Formula & Space group & System & Theory & Result & experiment \\
\hline
tetragonal Cu2RhAl3 & P4/mmm & in the Ru2RhAl3 lattice & r2SCAN+rVV10 & calculated band gap 0.0 eV & - \\
NiAs-type IrSn & P63/mmc & +0.75% biaxial strain in the (11-20) plane & PET-OMAD-S (machine-learned potential) & volume 19 Å³ per atom & unstrained IrSn (P63/mmc): volume = 19.05 Å³/atom (diffraction) \\